Simulation summary

Calculations on CsSeO₄ [P1̄] with HISS yield a calculated band gap of 7.16 eV.
With GGA-PBEsol, we obtain for Sr₂Ag₃In [Cm] a formation energy of -0.32 eV/atom.
Calculations on LaIr₂Zn₂ [I4/mmm] with GGA-PBEsol yield a resistivity times mean free path, ρλ (along c) of 14.91 10⁻¹⁶ Ω m².
With LDA, we obtain for MgZnSe₂ [R3̄m] ((101̄0) in-plane biaxial strain of -2.4%) a volume of 18.5 Å³/atom.
With SCAN, we obtain for Pt3Cd [Pm-3m] a density of states within about 0.2 eV of the Fermi level of 0.918 states/eV per atom.
Calculations on NbV₃CN₃ [P3m1] with GGA-PBEsol yield a resistivity at 300 K of 24.1 μΩ cm.
Calculations on CdMgAsO₄F [C2/c] with r²SCAN+D3(BJ)-ATM (remark: doubtful) yield a hole mass (harmonic mean over directions) of 4.621 m_e.
With GW (G0W0@HSE06), we obtain for Ba₃Sc₂Cu₂O₅S₂ [I4/mmm] (-1.5% axial strain in the [001] direction) a calculated band gap of 3.27 eV. In the lab, unstrained Ba3Sc2Cu2O5S2 (I4/mmm) shows a band gap of 3.24 eV (powder, diffuse reflectance).
With r²SCAN+D3(BJ), we obtain for YSi₂TaO₈ [I4̄m2] a formation energy of -3.26 eV/atom.
Calculations on Ni₃SeO₅ [R3] with r²SCAN+rVV10 (remark: doubtful: the cell and its end members may not have kept one structure) yield an energy of mixing from NiO2 and NiSe2 in the P-3m1 structure of 168.1 meV/atom.
Calculations on Pb3STe2 [I4/mmm] with evGW0@r²SCAN yield a calculated band gap of 0.64 eV.
With HSE, we obtain for BaLaAg2Sn2 [P-3m1] a calculated band gap of 0.00 eV.
With r²SCAN, we obtain for Hf₂InN [P6₃/mmc] a volume of 16.7 Å³/atom.
With GGA-PBEsol, we obtain for IrAsO4 [I41md] a magnetic moment of 0.03 μB/atom.
Calculations on Ca₂PdCuP₂ [P6̄m2] with GGA-PBEsol yield a resistivity times mean free path, ρλ (in the basal plane) of 16.84 10⁻¹⁶ Ω m², a resistivity times mean free path, ρλ (along c) of 714.8 10⁻¹⁶ Ω m², a Poisson's ratio (Hill average) of 0.293, a longitudinal speed of sound in a polycrystal of 5.494 km/s, a transverse speed of sound in a polycrystal of 2.973 km/s and an elastic Debye temperature of 372.0 K.
With AM05, we obtain for Ba₂CuNiGe₆ [Amm2] a density of states within about 0.2 eV of the Fermi level of 0.330 states/eV per atom.
Calculations on Zn₃Sn₃Sb₅P [Cm] with r²SCAN yield a mean distance from P to its 4 nearest neighbours of 2.407 Å and a mean distance from Sb to its 4 nearest neighbours of 2.776 Å.
Calculations on BaAuO₂ [C2/m] with GGA-PBEsol yield a lowest optical phonon at the zone centre (negative if imaginary) of 43.86 cm⁻¹, a mean lattice thermal conductivity at 300 K of 2.966 W/(m K) and a mean lattice thermal conductivity at 300 K with a single isotope of each element of 2.973 W/(m K).
With LDA, we obtain for ZnIn₂HfO₆ [R3] a hole mass (harmonic mean over directions) of 1.497 m_e.
Calculations on Y2AsN [P4/mmm] with HSE yield a volume of 19.8 Å³/atom.
Calculations on RhAl2In [I-4m2] with HSE yield a calculated band gap of 0.00 eV.
Calculations on Al₃PAs₂ [P6₃mc] (-2% axial strain in the [11̄00] direction) with r²SCAN yield an energy relative to the unstrained cell of 3.490 meV/atom and a uniaxial stress, positive in tension of -2.513 GPa.
With GGA-PBEsol, we obtain for BaLuO₆I [P312] (+3% biaxial (0001) strain at constant perpendicular cell length) a calculated smallest direct gap of 2.030 eV.
With GGA-PBEsol, we obtain for HfVTi2N4 [Cmmm] a formation energy of -1.70 eV/atom.